Simulation summary

When bulk SnGeS3 (P21/c) is measured, the band gap is 2.23 eV. An isolated sheet of SnGeS3 (space group P21/c, monoclinic) (thickness 1 layer) was studied in rev-vdW-DF2, where its calculated direct band gap equals 1.882 eV.
Within DFT (PBEsol), a neutral Zn-on-Sn antisite in BeZnSn2As4 (space group I-42m) (32-atom cell, from the pure elements) is found to have an energy of formation of 1.01 eV.
Ga8AlInAs2P8 (space group C2) was studied in MACE-MPA-0 (machine-learned potential), where its formation energy per atom equals -0.41 eV atom⁻¹.
A neutral N vacancy (3-fold site) in LaZn3N3 (space group P63/mmc) (42-atom cell) was studied in r2SCAN meta-GGA, where its highest spin magnetic moment among all atomic sites equals 0.140 Bohr magnetons.
Within SOGGA11, Rb3Li3Zn2CdS6 (space group F222, orthorhombic) is found to have an electron effective mass m* of 0.33 m₀.
Within rev-vdW-DF2, a Re_Si center in 1T-silicon ditelluride (x_Re = 25%) is found to have an average DOS within approximately ±0.4 eV of the Fermi level of 0.608 states/eV per atom.
Experiment gives TiO2 (phase not stated) an electron affinity of 4.1 eV (from conduction band minimum versus vacuum). Within WC, the (001) surface plane of TiO2 (titania) (space group Pnma, orthorhombic) (4.5 Å thin film) is found to have an electron affinity χ of 4.22 eV.
A neutral Sn_i center in ZrTi6Sn4 (space group R-3m, rhombohedral) (33-site supercell) was studied in SG4, where its average DOS within approximately ±0.4 eV of the Fermi level equals 0.954 states/eV per atom.